FeSe (P4/nmm): theory against experiment

### Bulk modulus
| source | value | notes |
|---|---|---|
| r2SCAN | 19 GPa | calculated |
| experiment | 30 GPa | tetragonal, high-pressure X-ray diffraction |
| experiment | 31 GPa | high-resolution neutron powder diffraction |

### Cohesive energy
| source | value | notes |
|---|---|---|
| r2SCAN | 4.01 eV/atom | calculated |
| experiment | 707 kJ/mol, or 3.66 eV per atom | heats of formation |

### Volume
| source | value | notes |
|---|---|---|
| r2SCAN | 22.31 Å³/atom | calculated |
| experiment | 19.66 Å³/atom | 295 K, diffraction |
| experiment | 19.68 Å³/atom | 293 K, diffraction |
| experiment | 19.65 Å³/atom | 293 K, diffraction |

### Formation energy
| source | value | notes |
|---|---|---|
| r2SCAN | -0.411 eV/atom | calculated |
| experiment | -75.3 kJ/mol, or -0.39 eV/atom | formation enthalpy, 298 K |
| experiment | -69 kJ/mol, or -0.358 eV/atom | formation enthalpy, 298 K |

### Density
| source | value | notes |
|---|---|---|
| r2SCAN | 5.02 g/cm³ | calculated |
| experiment | 6.7 g/cm³ | 300 K |
| experiment | 6.78 g/cm³ | - |